Simulation summary

formula, symmetry, case, method, remark, result, experiment
γ-CuBr, F-43m, -, PBEsol, -, volume 21.8 Å³ per atom, volume 23.09 Å³/atom (diffraction)
WSe2 (tungsten diselenide), -, free-standing 2D crystal, GFN1-xTB (tight binding), -, theoretical minimum direct energy gap 2.041 eV, -
A-type lanthana, -, -1% [0001] uniaxial strain, r2SCAN+D3(BJ), -, me* 1.29 m0, -
Pb5S2SeTe2, "R3m, No. 160", -, LDA, doubtful: the gap is so narrow that the bands may be inverted, direction-averaged hole mass mh (harmonic mean) 0.658 m0, -
LiF (lithium fluoride), "Fm-3m, No. 225", -, PBE, without LO-TO splitting, ω_max(Γ) 270 cm^-1, highest zone-centre phonon 305.2 cm⁻¹
rutile vanadium dioxide, -, -2.4% equibiaxial strain in (001), WC, -, net magnetization 0.33 μB per atom, -
BaMnPBi, "I4/mmm, No. 139", -, PBE, not the ground state, ΔEf -0.54 eV per atom, -
Pb2KPBr2, "P-6m2, No. 187", at a pressure of 2 GPa, PBEsol, -, volume 28.6 Å³ per atom, -
Au6Cs4S5, "P31m, No. 157", -1% [11-20] uniaxial strain, PBEsol, -, energy relative to the unstrained structure 0.107 meV/atom; axial stress under uniaxial loading (tensile positive) -0.098 GPa, -
InS (indium monosulfide), -, free-standing 2D crystal, WC, -, IP 6.33 eV, -
Ga3SbB2N6, "P3m1, No. 156", at the lattice parameters of Ga3AlB2N6, rev-vdW-DF2, -, D(E) averaged from about 0.4 eV below to about 0.4 eV above EF 0.264 states/eV per atom, -
TiFe2PbO6, "R3, No. 146", -, PBE+U, -, direction-averaged hole mass mh (harmonic mean) 1.834 m0; highest spin magnetic moment among all atomic sites 4.107 μ_B, -